Within HSE06 hybrid DFT, the random-alloy phase of GaS0.104Se0.896 [P63/mmc, hexagonal] is found to have a theoretical bandgap of 1.96 eV. Within r2SCAN+U, the random-alloy phase of FeCrO3 [R-3c, rhombohedral] is found to have a cell volume per atom of 9.9 A^3/atom. Interstitial Mg in Na6MgS4 [P63mc] (in the growth that favours it most) was studied in r2SCAN with HSE06 band edges (remark: further charges may be stable), where its defect formation enthalpy with the Fermi energy at midgap equals -0.73 eV. Within r2SCAN+U, the (010) surface of Ca2ScMoO6 [P21/c] (ending in O over O and Ca) is found to have a m_loc of the uppermost Mo sites of 0.44 Bohr magnetons. Within r2SCAN meta-GGA, the Mg4VN4(2 2 1) surface [P-1, triclinic] (top layer N, then MgVN, from the bulk band edges) is found to have an E_vac − E_VBM of 3.32 eV. In the lab, BaMnFeF7 (P21/c) shows a volume of 13.90 Å³/atom (diffraction). BaMnFeF7 [P21/c, monoclinic] was studied in r2SCAN+U, where its cell volume per atom equals 13.8 A^3/atom. Within r2SCAN meta-GGA, a neutral Pd vacancy in CaPdBN [P4/nmm] (Pd-rich) is found to have a formation enthalpy of 1.67 eV. Within r2SCAN meta-GGA, the tin(IV) fluoride(1 0 1) surface [I41/amd, tetragonal] (top layer F, then F and 2 F) is found to have an energy of filled surface states above the top of the valence band of 0.22 eV and a direction-averaged surface stress (tensile positive) of 0.2 N/m. Within HSE06 hybrid DFT, the point defect V_Se in Mg6Se5S [C2/m, monoclinic] (site 4g at 0 0.33 0) (remark: further charges may be stable) is found to have a double donor level (2+/+) above E_v of 2.10 eV, a double donor level (2+/+) below E_c of 0.68 eV, a donor level (+/0) above E_v of 2.20 eV and a donor level (+/0) below E_c of 0.57 eV. the diopside-type CaMgGe2O6(0 0 1) surface (top layer O, then O, O and Ge, from the bulk band edges) was studied in r2SCAN meta-GGA, where its E_vac − E_VBM equals 6.48 eV. Within r2SCAN meta-GGA, the (V_In–Se_P) defect complex in zinc-blende indium phosphide (remark: Se_P–v_In can rearrange into a lower defect; v_In can rearrange into a lower defect) is found to have an association energy for Se_P^{•} + V_In′ → (Se_P–V_In)^{×} (energy released on pairing) of 0.94 eV, an association energy for Se_P^{•} + V_In′′ → (Se_P–V_In)′ (energy released on pairing) of 1.17 eV and an association energy for Se_P^{•} + V_In′′′ → (Se_P–V_In)′′ (energy released on pairing) of 1.39 eV. the Ba2SnS4(1 0 -1) surface [P21/c, monoclinic] (top layer 2 S, then S, from the bulk band edges) was studied in r2SCAN+rVV10, where its electron affinity (EA) equals 3.68 eV.